- B1 ZrN(001), film thickness 13.7 Å: DFT (LDA) electronic density of states near the Fermi level (within about 0.2 eV) 0.296 states/eV per atom
- Al2In2BP5 (Cm), (010) surface, 7.7 Å film: DFT (LDA) (remark: doubtful: it includes the strain energy of another functional's geometry) surface energy γ 0.82 J/m2
- tetragonal SrTiO₃, point defect Zr_Ti, 1/8 substitution: PBE+U computed max. energy gap near EF 2.627 eV, computed energy separation between the highest filled and lowest empty states 2.627 eV; vs experiment: undoped SrTiO3 (perovskite, I4/mcm): band gap = 3.22 eV (single crystal, 8 K, photoluminescence)
- CoS2 (Pa-3), (001) surface, 5.4 Å film: DFT-PBE maximum local spin moment 0.808 μB
- orthorhombic YAlSi(100) (Cmcm, No. 63), film thickness 4.0 Å: DFT-r2SCAN electronic density of states near the Fermi level (within about 0.2 eV) 0.456 states/eV per atom
- CoNiAl2 (P4/mmm), (110) surface, 4.0 Å film: DFT-PBEsol electronic density of states near the Fermi level (within about 0.2 eV) 0.822 states/eV per atom
- orthorhombic ordered Hf₀.₂₅Ti₀.₇₅Si₂ (Amm2, No. 38): DFT-r2SCAN electronic density of states near the Fermi level (within about 0.4 eV) 0.261 states/eV per atom
- HfTa2Nb2C5 (Cm), (010) surface, 6.7 Å film: DFT-PBEsol work function Φ 3.39 eV
- In2TeS, sheet: DFT-r2SCAN (remark: doubtful) electron affinity (EA) 4.02 eV
- orthorhombic ordered Ta₀.₅Nb₀.₅N(100) (Amm2, No. 38), film thickness 7.4 Å: SCAN work function Φ 4.42 eV
- CrB-type NbB(001), film thickness 7.9 Å: DFT-PBE work function Φ 3.41 eV; vs experiment: NbB (Cmcm): work function = 3.61 eV (298 K)
- Sn2CGe (P-4m2), neutral C vacancy, 32-atom cell, from the pure elements: PET-OMat-S (machine-learned potential) formation energy E_f -1.63 eV